K3VS4 (space group Pnma); r²SCAN+rVV10; bulk over shear modulus 2.15; longitudinal sound speed 4.03 km/s; transverse sound speed 2.16 km/s; mean sound speed 2.41 km/s; Debye temperature 240 K; minimum lattice thermal conductivity 0.52 W/(m K)
CaB3O4(OH)3 (space group P21/c); r²SCAN; bulk over shear modulus 1.81; longitudinal sound speed 6.87 km/s; transverse sound speed 3.88 km/s; mean sound speed 4.31 km/s; Debye temperature 625 K; minimum lattice thermal conductivity 1.9 W/(m K)
Ga2Ti3N (space group P4132); r²SCAN (remark: metallic, and in good metals electrons carry most of the heat); bulk over shear modulus 1.56; longitudinal sound speed 7.14 km/s; transverse sound speed 4.19 km/s; mean sound speed 4.65 km/s; Debye temperature 584 K; minimum lattice thermal conductivity 1.5 W/(m K)
Al4PtScGe2 (space group R-3m); r²SCAN (remark: metallic, and in good metals electrons carry most of the heat); bulk over shear modulus 1.69; longitudinal sound speed 5.61 km/s; transverse sound speed 3.22 km/s; mean sound speed 3.58 km/s; Debye temperature 403 K; minimum lattice thermal conductivity 0.96 W/(m K)
Ba3Fe2O8 (space group C2/m); r²SCAN+U; bulk over shear modulus 2.65; longitudinal sound speed 4.61 km/s; transverse sound speed 2.31 km/s; mean sound speed 2.59 km/s; Debye temperature 308 K; minimum lattice thermal conductivity 0.82 W/(m K)
C10H16N2S4 (space group P-1); r²SCAN+rVV10; bulk over shear modulus 2.58; longitudinal sound speed 3.36 km/s; transverse sound speed 1.70 km/s; mean sound speed 1.91 km/s; Debye temperature 263 K; minimum lattice thermal conductivity 0.81 W/(m K)
VTi2ScO6 (space group P1); r²SCAN+U; bulk over shear modulus 2.37; longitudinal sound speed 8.26 km/s; transverse sound speed 4.29 km/s; mean sound speed 4.80 km/s; Debye temperature 645 K; minimum lattice thermal conductivity 1.9 W/(m K)
FeCo3Ni8 (space group P-31m); r²SCAN (remark: metallic, and in good metals electrons carry most of the heat); bulk over shear modulus 2.25; longitudinal sound speed 6.18 km/s; transverse sound speed 3.26 km/s; mean sound speed 3.65 km/s; Debye temperature 493 K; minimum lattice thermal conductivity 1.5 W/(m K)
V4Si4O13 (space group P-1); r²SCAN+U; bulk over shear modulus 2.30; longitudinal sound speed 7.34 km/s; transverse sound speed 3.85 km/s; mean sound speed 4.31 km/s; Debye temperature 572 K; minimum lattice thermal conductivity 1.7 W/(m K)
cubic NaTaO3 (space group Pm-3m); r²SCAN; bulk over shear modulus 1.75; longitudinal sound speed 7.42 km/s; transverse sound speed 4.23 km/s; mean sound speed 4.70 km/s; Debye temperature 606 K; minimum lattice thermal conductivity 1.7 W/(m K)
ZnCoY4 (space group C2/c); r²SCAN (remark: metallic, and in good metals electrons carry most of the heat); bulk over shear modulus 2.39; longitudinal sound speed 3.87 km/s; transverse sound speed 2.00 km/s; mean sound speed 2.24 km/s; Debye temperature 226 K; minimum lattice thermal conductivity 0.50 W/(m K)
La4O4Se3 (space group Amm2); r²SCAN; bulk over shear modulus 2.58; longitudinal sound speed 4.49 km/s; transverse sound speed 2.27 km/s; mean sound speed 2.55 km/s; Debye temperature 274 K; minimum lattice thermal conductivity 0.66 W/(m K)
AuPdNiSc (space group I-4m2); r²SCAN (remark: metallic, and in good metals electrons carry most of the heat); bulk over shear modulus 2.72; longitudinal sound speed 4.57 km/s; transverse sound speed 2.27 km/s; mean sound speed 2.55 km/s; Debye temperature 305 K; minimum lattice thermal conductivity 0.82 W/(m K)
SnIn2Se3 (space group P21/m); r²SCAN+rVV10; bulk over shear modulus 2.15; longitudinal sound speed 2.73 km/s; transverse sound speed 1.46 km/s; mean sound speed 1.63 km/s; Debye temperature 159 K; minimum lattice thermal conductivity 0.34 W/(m K)
Cu3NdBa2O6 (space group P4/mmm); r²SCAN; bulk over shear modulus 2.25; longitudinal sound speed 5.04 km/s; transverse sound speed 2.66 km/s; mean sound speed 2.98 km/s; Debye temperature 359 K; minimum lattice thermal conductivity 0.95 W/(m K)
HfBaSi3O9 (space group P-6c2); r²SCAN; bulk over shear modulus 2.08; longitudinal sound speed 6.36 km/s; transverse sound speed 3.45 km/s; mean sound speed 3.85 km/s; Debye temperature 473 K; minimum lattice thermal conductivity 1.3 W/(m K)
Au2AgV (space group P4/mmm); r²SCAN (remark: metallic, and in good metals electrons carry most of the heat); bulk over shear modulus 3.01; longitudinal sound speed 3.70 km/s; transverse sound speed 1.77 km/s; mean sound speed 2.00 km/s; Debye temperature 232 K; minimum lattice thermal conductivity 0.62 W/(m K)
Sc3V2Si3 (space group P63/mcm); r²SCAN (remark: metallic, and in good metals electrons carry most of the heat); bulk over shear modulus 1.14; longitudinal sound speed 7.40 km/s; transverse sound speed 4.71 km/s; mean sound speed 5.17 km/s; Debye temperature 603 K; minimum lattice thermal conductivity 1.4 W/(m K)
Pt2MgYP2 (space group P63/mmc); r²SCAN (remark: metallic, and in good metals electrons carry most of the heat); bulk over shear modulus 2.51; longitudinal sound speed 4.60 km/s; transverse sound speed 2.35 km/s; mean sound speed 2.63 km/s; Debye temperature 301 K; minimum lattice thermal conductivity 0.77 W/(m K)
C6H8BaO10S2 (space group P-1); r²SCAN+rVV10; bulk over shear modulus 2.71; longitudinal sound speed 4.58 km/s; transverse sound speed 2.28 km/s; mean sound speed 2.55 km/s; Debye temperature 347 K; minimum lattice thermal conductivity 1.1 W/(m K)
InMg5Sc4 (space group C2/m); r²SCAN (remark: metallic, and in good metals electrons carry most of the heat); bulk over shear modulus 1.64; longitudinal sound speed 5.61 km/s; transverse sound speed 3.25 km/s; mean sound speed 3.61 km/s; Debye temperature 379 K; minimum lattice thermal conductivity 0.84 W/(m K)
silver gallium ditelluride (space group P-4m2); r²SCAN+rVV10; bulk over shear modulus 3.03; longitudinal sound speed 3.44 km/s; transverse sound speed 1.65 km/s; mean sound speed 1.85 km/s; Debye temperature 177 K; minimum lattice thermal conductivity 0.39 W/(m K) [expt.: AgGaTe2 (I-42d): longitudinal speed of sound = 2.99 km/s; AgGaTe2 (chalcopyrite, I-42d): Debye temperature = 212 K]
strontium tellurate (space group I41/a); r²SCAN; bulk over shear modulus 2.03; longitudinal sound speed 4.86 km/s; transverse sound speed 2.65 km/s; mean sound speed 2.95 km/s; Debye temperature 358 K; minimum lattice thermal conductivity 0.93 W/(m K)
C6H11Cl13N2Zn6 (space group C2); r²SCAN+rVV10; bulk over shear modulus 2.31; longitudinal sound speed 2.86 km/s; transverse sound speed 1.50 km/s; mean sound speed 1.67 km/s; Debye temperature 195 K; minimum lattice thermal conductivity 0.50 W/(m K)